Computed values

According to SevenNet-0 (machine-learned potential), TiMoCu2 (P4mm) (remark: doubtful: it relaxed to a cell whose proportions differ from the given one's by over 8%; without LO-TO splitting) has a top optical phonon of 235 cm-1.

According to DFT (r2SCAN), RuMoV2 (Fm-3m, cubic) (at 3 GPa) (remark: without LO-TO splitting) has a top optical phonon of 260 cm-1.

At the MACE-MPA-0 (machine-learned potential) level, AlMn2P2 (Cmmm, orthorhombic) (remark: doubtful: it relaxed to a cell whose proportions differ from the given one's by over 8%; without LO-TO splitting) shows a top optical phonon of 302 cm-1.

At the DFT (LDA) level, Zn3Cs2N2Te (P6/mmm, hexagonal) (remark: without LO-TO splitting) shows a top optical phonon of 825 cm-1.

According to DFT-PBE, ZnSiN2 (R3m) (-3% biaxial strain in the (0001) plane) (remark: without LO-TO splitting) has a top optical phonon of 1021 cm-1.

In experiments on BaS2 (C2/c), the highest zone-centre phonon is 474 cm⁻¹ (nanostructure, Raman). According to MACE-MPA-0+D3(BJ) (machine-learned potential), BaS2 (I4/mmm, tetragonal) (remark: doubtful: it relaxed to a cell whose proportions differ from the given one's by over 8%; without LO-TO splitting) has a top optical phonon of 517 cm-1.

According to SevenNet-0 (machine-learned potential), ordered Ge2.5Sn0.5N4 (F-43m, cubic) (remark: without LO-TO splitting) has a top optical phonon of 822 cm-1.

At the DFT-PBEsol level, ordered AgCuSe0.5Te0.5 (P4mm, tetragonal) (remark: without LO-TO splitting) shows a top optical phonon of 166 cm-1.

According to SevenNet-l3i5 (machine-learned potential), ordered AlSb0.5As0.5 (P-4m2, tetragonal) (remark: without LO-TO splitting) has a top optical phonon of 330 cm-1.

According to DFT-PBEsol, a two-dimensional (2D) nanosheet of ordered W0.5Mo0.5SSe (biaxial in-plane strain ε = +1.5%) (remark: without LO-TO splitting) has a top optical phonon of 404 cm-1.

At the DFT-PBE level, a two-dimensional (2D) nanosheet of ordered GaTe0.5Se0.5 (+1.5% uniaxial strain along the shortest lattice vector) (remark: without LO-TO splitting) shows a top optical phonon of 282 cm-1.

At the DFT-PBEsol level, Tl2ClBr (P4/mmm) (remark: without LO-TO splitting) shows a top optical phonon of 69 cm-1.